Pd2AgSn (P-6m2) by r2SCAN+rVV10+SOC → volume 19.2 Å³ per atom
Cd2SSe (No. 115), (001) plane strained biaxially by -0.8% by revTPSS → volume 27.3 Å³ per atom
Pt2Al3 (No. 164), under 5 GPa by DFT (PBEsol) → volume 15.4 Å³ per atom
zinc-blende ZnO, -1.2% strain applied along the [110] axis by rigid-ion Morse (force field) → volume 11.6 Å³ per atom; vs observed: unstrained ZnO (P63mc): volume 11.90 Å³/atom (293 K, diffraction)
stishovite (SiO2) (P42/mnm), at 2.5 GPa by DFT (PBE) → volume 7.9 Å³ per atom; vs observed: SiO2 (P42/mnm) at ambient pressure: volume 7.75 Å³/atom (diffraction)
TiRuCN (No. 156) by WC → volume 9.9 Å³ per atom
SnSi7 (No. 115) by PET-OMAD-S (machine-learned potential) → volume 21.6 Å³ per atom
ScC2 (P6/mmm) by r2SCAN meta-GGA → volume 8.4 Å³ per atom